DFT results

In the lab, unstrained AlSb (F-43m) shows a hole mass of 0.39 m_e. In the lab, unstrained AlSb (zincblende, F-43m) shows a shear modulus of 31.1 GPa (isotropic polycrystal average) and a Young's modulus of 79.4 GPa (isotropic polycrystal average). According to GGA-PBEsol, B3 aluminum antimonide (+1.8% shear strain between [001] and [110]) has an orientationally averaged effective hole mass (harmonic average) of 0.181 mₑ, a polycrystalline shear modulus in the Voigt-Reuss-Hill approximation of 29.18 GPa, a Young's modulus (Voigt–Reuss–Hill average) of 74.11 GPa, an energy difference ΔE with respect to the unstrained lattice of 1.100 meV per atom and a shear stress of 0.669 GPa.

At the rigid-ion Morse (force field) level, Mg1 O2 Zn1 [P-4m2, no. 115] (+2% biaxial strain in the (100) plane) shows an energy difference ΔE with respect to the unstrained lattice of 6.194 meV per atom and a mean in-plane stress σ<sub>∥</sub> (positive = tensile) of 4.220 GPa.

According to GGA-PBEsol, NiAs-type SnCu [P63/mmc] has an E<sub>f</sub> of -0.1 eV atom⁻¹.

As measured, CdS (F-43m) has a volume of 24.81 Å³/atom (diffraction). According to GGA-PBEsol, CdS (cadmium sulphide) [P6<sub>3</sub>/mmc, no. 194] has a volume per atom of 20 Å^3/atom.

According to GGA-PBE, In2 N4 Sc1 Y1 [P4mm, no. 99] has a calculated lowest direct bandgap of 0.630 eV.

According to PBE0@PBE, B1 Ga1 P2 [R3m, no. 160] (+3% biaxial strain in the (0001) plane, other dimensions held) has a calculated lowest direct bandgap of 2.461 eV.

As measured, GaSb (F-43m) has a = 6.096 Å (zincblende, 300 K) and a density of 5.6 g/cm³ (solid at its melting point). At the GGA-PBEsol level, cubic gallium antimonide shows an a of 6.111 Å, a crystal density of 5.573 g/cm^3, an average nearest-neighbor distance ⟨d<sub>NN</sub>⟩ of 2.646 Å, a shortest center-to-vertex distance in the Ga coordination polyhedron of 2.646 Å and a d<sub>max</sub> from Ga to its first coordination shell of 2.646 Å.

At the WC level, half-Heusler ScNiSb (+2.4% uniaxial strain along [001]) shows a volume per atom of 19 Å^3/atom.

At the MACE-MPA-0 (machine-learned potential) level, C2 Hf1 Nb1 [R-3m, no. 166] shows an E<sub>f</sub> of -0.8 eV atom⁻¹.

When MgO (Fm-3m) is measured, the band gap is 7.77 eV (reflectance). At the GW (G₀W₀@PBE) level, rock-salt magnesium oxide shows a calculated lowest direct bandgap of 7.217 eV.

According to GGA-PBEsol, N2 Ta1 Ti1 [P-6m2, no. 187] (on the lattice of HfTaN2) has a density of states within about 0.2 eV of the Fermi energy of 0.486 states/eV per atom, a mean Fermi velocity ⟨v<sub>F</sub>⟩ of 3.520 10⁵ m/s, a free-carrier plasma energy averaged over all directions of 4.039 eV, an ω<sub>p</sub> (basal plane) of 3.218 eV, an intraband plasma energy for polarisation parallel to the c axis of 5.312 eV and a direction-averaged ρλ of 12.15 10⁻¹⁶ Ω m².

At the revPBE level, Hf2 N2 Ta1 W1 [P4mm, no. 99] shows an E<sub>f</sub> of -0.3 eV atom⁻¹.